First-principles data

Compound & Space group & System & Functional & Remark & Result & observed \\
\hline
TaWMo2 & Fm-3m & - & PBE & doubtful: it includes the strain energy of another functional's geometry & E_form -0.12 eV atom⁻¹ & - \\
Mg2SnPBr3 & P4/mmm & - & MACE-MPA-0 (machine-learned potential) & - & G_Hill 19.17 GPa; VRH Young's modulus 48.66 GPa; c11 82.47 GPa; c12 19.63 GPa; c13 16.09 GPa; c33 54.82 GPa & - \\
tetragonal I2Li4PbSe2 & P4/mmm & - & LAK & - & calculated largest Eg near the Fermi energy 1.301 eV; calculated highest occupied to lowest unoccupied eigenvalue gap 1.301 eV & - \\
ScIn2Ga3Al6P12 & P1 & - & r²SCAN & doubtful: it includes the strain energy of another functional's geometry & mixing enthalpy with respect to Pm InGaAl2P4 and Pm ScGaAl2P4 -0.118 meV atom⁻¹ & - \\
orthorhombic HfO2 (100) & Pca2_1 & 10.4 Å thin film & revTPSS & - & electron affinity 2.78 eV & HfO2 (phase not stated): electron affinity 2.7 eV \\
tetragonal CdGe2P4Zn & I-4 & Au substituting for Cd, 1/4 substitution & MACE-MPA-0 (machine-learned potential) & - & substitution energy E_sub 0.15 eV & - \\
monoclinic Ge2Sc2SeTe4 (010) & Cm & 8.6 Å thin film & WC & - & calculated band gap Eg 0.91 eV & - \\
monoclinic AgCLiO3 & P2_1 & - & PBEsol & - & E_form -1.34 eV atom⁻¹ & - \\
hexagonal C2NbSi & P6_3mc & neutral Si-on-Nb antisite, vs. pure elements, 32 atoms/cell & LDA & doubtful & formation energy E_f -0.28 eV & - \\
cubic MgO (001) & Fm-3m & 10.5 Å thin film & PBEsol & - & ionization energy 5.27 eV & MgO (Fm-3m): ionisation energy 6.7 eV (MIES) \\
monoclinic AlGa4InN6 & Cm & neutral N interstitial, cell size N_atoms = 36 & PBEsol & - & maximum host-atom displacement 0.741 Å & - \\
O2V(R) & - & - & PET-OMat-S (machine-learned potential) & doubtful: it relaxed to a cell whose proportions differ from the given one's by over 8% & mean atomic volume 10.3 Å³/atom & volume 9.77 Å³/atom (diffraction) \\
hexagonal MoNbS4 & P-6m2 & neutral Mo vacancy defect, vs. pure elements, 24 atoms/cell & LDA & doubtful: it includes the strain energy of another functional's geometry & formation energy E_f 6.95 eV & - \\
LiAg3C2O6 & P1 & - & SevenNet-0 (machine-learned potential) & - & E_form -1.06 eV atom⁻¹ & - \\
GaAlN2 & P4/mmm & (110) surface, 10.3 Å film & PBE0@PBE & - & calculated Eg (direct) 3.289 eV & - \\
rhombohedral Na2O6TiW & R3 & - & PBEsol & - & mean atomic volume 11.2 Å³/atom & - \\
orthorhombic Al3AsN2 & Imm2 & - & PBE & - & electronic DOS in a window of about ±0.4 eV centered on the Fermi energy 0.132 states/eV per atom & - \\
ScAlTaNbO8 & P2 & - & MACE-MPA-0 (machine-learned potential) & - & E_form -3.12 eV atom⁻¹ & - \\
monoclinic Al8KY (010) & C2/m & 4.3 Å thin film & LDA & - & work function 3.98 eV & - \\
monoclinic ordered Sn0.5Ge0.5Se & P2_1/m & free-standing 2D crystal, 2 layers thick & rev-vdW-DF2 & - & calculated Eg (direct) 0.886 eV & - \\
orthorhombic C10GeSi8Sn & C222 & - & PW91 & doubtful & hole effective mass mh* harmonically averaged over directions 0.507 m₀ & - \\
monoclinic In3N6Sc2Y (100) & C2/m & 9.8 Å thin film & PBEsol & - & electron affinity 4.37 eV & - \\
GaAl3O6 & R3 & Sn substituting for Al (site 1 of 3), 1 in 12 & PBEsol & - & calculated largest Eg near the Fermi energy 3.412 eV; calculated highest occupied to lowest unoccupied eigenvalue gap 0.000 eV & GaAl3O6 (alloy, R-3c): band gap 7.88 eV (film, XPS energy-loss onset) \\
Be3ZnO3Se & Pm & neutral Zn interstitial, 32-atom cell & PBEsol & - & maximum host-atom displacement 2.194 Å & - \\